DFT results

With BLYP, we obtain for Heusler Pd2ZrAl (space group Fm-3m) a cell volume per atom of 17.6 Å3/atom.
Calculations on Sc2Co (space group I4/mcm) with r²SCAN+rVV10 yield a spin moment of scandium of 0.00 Bohr magnetons and a spin moment of cobalt of 0.83 Bohr magnetons.
Calculations on C15 GdFe2 (space group Fd-3m) with RPBE yield a cell volume per atom of 17.1 Å3/atom.
Calculations on Ga3 Ge2 O10 Pr3 S3 (space group P-62c) with r²SCAN0 yield a ΔE_f of -2.42 eV per atom.
Calculations on NaCl-type SrO with DFT (r2SCAN) yield a bulk modulus B of 94 GPa. When it is measured, the bulk modulus is 89 GPa.
With r²SCAN+D4, we obtain for Ca3Ga3TaSi2O14 (space group P321) a cell volume per atom of 12.2 Å3/atom. In experiments on it, the volume is 12.34 Å³/atom (293 K, diffraction).
With vdW-DF-cx, we obtain for B1 Ni3 (space group Pnma) a ΔE_f of -0.28 eV per atom. Experimentally, it has a formation enthalpy of -88.9 kJ/mol (orthorhombic, 298 K).
With revPBE, we obtain for nickelphosphide (Ni3P) a cell volume per atom of 11.2 Å3/atom. In the lab, it shows a volume of 10.98 Å³/atom (diffraction).